Calculated properties

r2SCAN+D3(BJ) run on Al3O6Y (space group R3, #146), uniaxial strain ε = +2.25% along [0001] finished: min. optical phonon freq. at Γ (imag. as negative) = 169.4 cm-1, average high-frequency dielectric constant = 3.469, mean long-wavelength refractive index = 1.863, birefringence Δn (ne − no) = -0.029
r2SCAN run on As2K3Na6P (space group Immm, #71), under biaxial strain of +3% in the (010) plane finished: min. optical phonon freq. at Γ (imag. as negative) = 37.99 cm-1
MS0 run on CaPd2Zr (space group P4/mmm, #123) (remark: doubtful) finished: average band velocity magnitude at EF = 4.767 10⁵ m/s
HSE06+D3(BJ) run on ISe2 (space group C2/m, #12) finished: computed band gap = 1.0 eV
HISS run on 3R-CuInO2, uniaxial strain ε = +1.5% along [11-20] finished: computed band gap = 2.7 eV
PBEsol run on H6Rb3Rh (space group Fm-3m, #225) finished: low-frequency dielectric constant = 8
PBEsol run on Pb3SnTe4 (space group C2/m, #12) finished: K0 = 45 GPa
PBEsol run on BaSe3Sr5Te3 (space group Cm, #8) finished: heat of formation = -1.9 eV atom⁻¹
SOGGA run on IrSb3 (space group Im-3, #204), under biaxial strain of -1.6% in the (111) plane finished: volume = 24 Å³ per atom [expt.: unstrained IrSb3 (Im-3): volume = 24.73 Å³/atom (diffraction)]
PBEsol run on AsGa2Sb (space group Cm, #8), uniaxial strain ε = -3% along [100] finished: volume = 25 Å³ per atom
HSE06 run on CoO (space group P42/mmc, #131), same cell size and shape as CrO (remark: doubtful) finished: computed band gap = 0.3 eV
SG4 run on AuCa2NRh (space group P4/mmm, #123) finished: volume = 18 Å³ per atom
rVV10 run on CN6O (space group Pnma), at 2 GPa finished: volume = 12 Å³ per atom [expt.: CN6O (Pnma) at ambient pressure: volume = 13.58 Å³/atom (150 K, diffraction)]
SCAN run on InLuRb2S4 (space group P2/m, #10) finished: effective mass of electrons = 0.40 m_e
PBEsol run on AgGe2Rb (space group P4/mmm, #123) (remark: without LO-TO splitting) finished: highest Γ-point phonon frequency = 408 cm-1
HSE06 run on SrZrNi2 (space group P4/mmm) finished: mean density of states in a window of roughly ±0.2 eV centred on EF = 0.523 states/eV per atom, average band velocity magnitude at EF = 4.378 10⁵ m/s, G_VRH = 34.48 GPa, VRH Young's modulus = 89.18 GPa, single-crystal elastic constant C11 = 149.4 GPa, single-crystal elastic constant C12 = 44.20 GPa